Simulation summary

Measurements on SnPtMn (F-43m) find a volume of 20.47 Å³/atom (diffraction). With optB86b-vdW, we obtain for half-Heusler SnPtMn a volume of 19.6 Å³/atom.
Calculations on orthorhombic potassium cyanide (#59) with DFT-HSE06 yield a volume of 23.1 Å³/atom.
Calculations on hexagonal chromium monohydride (#194) with DFT-r2SCAN yield a volume of 7.8 Å³/atom.
Experiment gives LiBa4Ta3O12 (P63mc) a volume of 13.91 Å³/atom (diffraction). With revPBE, we obtain for the lithium barium tantalum oxide LiBa4Ta3O12 (#186) a volume of 14.6 Å³/atom.
When AgAsSe2 (R-3m) is measured, the volume is 22.54 Å³/atom (diffraction). With LAK, we obtain for AgAsSe2 (R-3m) a volume of 23.1 Å³/atom.
Measurements on V3Ge (Pm-3n) find a volume of 13.65 Å³/atom (diffraction). Calculations on A15 V3Ge (Pm-3n) with SCAN yield a volume of 13.1 Å³/atom.
In the lab, ZnCs2Ge3Se8 (P212121) shows a volume of 30.14 Å³/atom (293 K, diffraction). Calculations on ZnCs2Ge3Se8 (#19) with r²SCANh yield a volume of 31.8 Å³/atom.
Calculations on C14 Al2Hf (#194) with PBE0 yield a volume of 17.2 Å³/atom.
In experiments on DyVO4 (I41/amd), the volume is 13.34 Å³/atom (diffraction). Calculations on zircon-type dysprosium vanadate with r²SCAN+D3 yield a volume of 13.1 Å³/atom.
Measurements on Bi3(TeO6)(BO3) (P63) find a volume of 13.97 Å³/atom (293 K, diffraction). Calculations on Bi3(TeO6)(BO3) (P63) with PBE0 yield a volume of 14.2 Å³/atom.
In the lab, Mn3Si (Fm-3m) shows a volume of 11.71 Å³/atom (diffraction). With DFT-PBEsol, we obtain for D03 trimanganese silicide a volume of 10.7 Å³/atom.
Measurements on NaAlGe (P4/nmm) find a volume of 21.46 Å³/atom (diffraction). Calculations on the sodium aluminum germanide NaAlGe (#129) with optB86b-vdW yield a volume of 21.2 Å³/atom.
In the lab, MgNb2O6 (Pbcn) shows a volume of 11.31 Å³/atom (diffraction). Calculations on columbite magnesium niobate with DFT-r2SCAN yield a volume of 11.3 Å³/atom.
With DFT-r2SCAN, we obtain for intermetallic YAg2 (#139) a volume of 21.2 Å³/atom.
Measurements on Mn2O3 (Pbca) find a volume of 10.44 Å³/atom (diffraction). With LAK, we obtain for manganese sesquioxide (Mn2O3) (#61) a volume of 10.7 Å³/atom.
Calculations on B20 AlPt with HSEsol yield a volume of 14.2 Å³/atom.
With BEEF-vdW, we obtain for strontium lithium nitridoaluminate (LiSrAl3N4) (#2) a volume of 11.8 Å³/atom.
As measured, LaS (Fm-3m) has a volume of 25.08 Å³/atom (diffraction). With B3LYP, we obtain for rock salt lanthanum monosulfide a volume of 26.3 Å³/atom.
In the lab, TbB4 (P4/mbm) shows a volume of 10.22 Å³/atom (diffraction). With r²SCAN+D4, we obtain for TbB4 (P4/mbm) a volume of 10.1 Å³/atom.
Calculations on the lanthanum germanide La5Ge3 (#193) with DFT-HSE06 yield a volume of 30.8 Å³/atom.
In experiments on Pd3Hf (P63/mmc), the volume is 15.57 Å³/atom (diffraction). Calculations on D024 Pd3Hf (#194) with DFT-r2SCAN yield a volume of 15.8 Å³/atom.
With DFT-PBEsol, we obtain for the europium iridium germanide EuIrGe3 (#107) a volume of 19.2 Å³/atom.
As measured, BiSeI (Pnma) has a volume of 32.34 Å³/atom (293 K, diffraction). With r²SCAN-L, we obtain for bismuth selenoiodide (BiSeI) (#62) a volume of 35.0 Å³/atom.
With DFT-HSE06, we obtain for L12 PdAu3 (Pm-3m) a volume of 16.8 Å³/atom.